| formula | space group | theory | theoretical band gap [eV] | experiment |
|---|---|---|---|---|
| MgAl2S4 | Imma | DFT (r2SCAN) | 2.05 | MgAl2S4 (Pnma): band gap 4.14 eV (single crystal, 300 K, optical energy gap) |